Fe (I4/mmm, #139), +1% equibiaxial strain in (001) by EAM (force field) (remark: doubtful: it relaxed to a cell whose proportions differ from the given one's by over 8%) => mean atomic volume 12.2 Å³/atom [observed: unstrained Fe (Im-3m): volume = 11.76 Å³/atom (298 K, diffraction)]
Si2CGe (P-4m2, #115), -1% equibiaxial strain in (001) by LDA => mean atomic volume 14.4 Å³/atom